Computed values

We ran PBEsol+SOC on Co₄Si [I4/m, #87] and found that its magnetic moment is 0.92 μB per atom.
When Gd₃ScC [Pm-3m, #221] (using the Gd₃ScO cell parameters) is calculated with sX-LDA (remark: doubtful), the magnetic moment is 5.13 μB per atom.
We ran MN15 on MnC₂N₂S₂ [P-1, #2] and found that its magnetic moment is 0.00 μB per atom.
When NbFeP [F-43m, #216] (using the NbFeAs cell parameters) is calculated with LDA, the magnetic moment is 0.00 μB per atom.
As measured, unstrained Co2FeAl (Fm-3m) has a saturation moment per atom of 1.35 μB (polycrystal, 4.2 K, SQUID magnetometry). We ran r²SCAN on full-Heusler Co₂FeAl (under uniaxial strain of -3.6% in the [001] direction) and found that its magnetic moment is 1.25 μB per atom.
In experiments on unstrained MnGaGe (P4/nmm), the net moment is 0.553 μB/atom (at 4.2 K, from the saturation magnetisation). We ran HSE06 on MnGaGe [P4/nmm, #129] (under uniaxial strain of -1.6% in the [100] direction) and found that its magnetic moment is 1.25 μB per atom.
We ran PBEsol on RbFeSe₂ [C2/c, #15] (biaxial ε_∥ = -0.8%, (010) plane) and found that its magnetic moment is 0.00 μB per atom.
When MnRh₂Al₃ [P4/mmm, #123] (biaxial ε_∥ = +0.75%, (001) plane) is calculated with LDA (VWN), the magnetic moment is 0.34 μB per atom.
When CdMn₂ZrO₆ [R3, #146] is calculated with HSE06, the magnetic moment is 0.80 μB per atom.
As measured, FeGe (B20, P213) has a saturation moment per atom of 0.5 μB (bulk, field-saturated helimagnet). We ran WC on hexagonal FeGe [P6/mmm] and found that its magnetic moment is 0.71 μB per atom.
We ran HSE12s on Ca2EuLa3Zn3In3 [Imm2] and found that its magnetic moment is 0.60 μB per atom.
When Cs2VMnF6 [Fm-3m] is calculated with r²SCAN, the magnetic moment is 0.20 μB per atom.
We ran HISS on TaRuCoMg [F-43m, #216] (using the TaRuCoZn cell parameters) and found that its magnetic moment is 0.01 μB per atom.
We ran vdW-DF-cx on Ir₄Co [I4/m, #87] and found that its magnetic moment is 0.30 μB per atom.
We ran OFR2 on MnO [Cmc2₁, #36] and found that its magnetic moment is 0.00 μB per atom.
We ran HSE06 on SrEuPt₂Ge₆ [Amm2, #38] and found that its magnetic moment is 0.70 μB per atom.
When Cs2NaMoF6 [Fm-3m] is calculated with revTPSS, the magnetic moment is 0.30 μB per atom.
When MnFe₂Co₃ [P4/mmm, #123] (biaxial ε_∥ = +2.4%, (110) plane) is calculated with HSE06, the magnetic moment is 2.42 μB per atom.
When NbVF₆ [I4/mmm, #139] (biaxial ε_∥ = +3%, (001) plane) is calculated with v2-sregTM, the magnetic moment is 0.00 μB per atom.
We ran r²SCAN on HfFeIrAl [F-43m, #216] (using the HfFeIrIn cell parameters) (remark: doubtful: the run may have ended in a false, metastable or unconverged electronic or spin state) and found that its magnetic moment is 0.38 μB per atom.
We ran HLE17 on FeNbF₆ [Fm-3m, #225] and found that its magnetic moment is 0.37 μB per atom.
When ZrV5O3 [P31m] (on the lattice of ZrAg5O3) is calculated with r²SCAN, the magnetic moment is 1.24 μB per atom.
We ran HSE06 on MnPdNi₄ [F-43m, #216] and found that its magnetic moment is 1.20 μB per atom.
We ran r²SCAN on Mn3CoNi2 [P4/mmm] and found that its magnetic moment is 2.33 μB per atom.